Task: estimate the PBEsol result for SrS2 [Immm, No. 71] (at the lattice parameters of BaS2) (remark: without LO-TO splitting).
Answer: ω_max(Γ) 450 cm⁻¹
As measured, SrS2 (C2/c) has a highest zone-centre phonon of 474 cm⁻¹ (nanostructure, Raman).

Q: What does HSE06+D3 give for CH3Cl [Cmc21, No. 36] (pressure: 3 GPa) (remark: without LO-TO splitting)?
A: The ω_max(Γ) is 3215 cm⁻¹.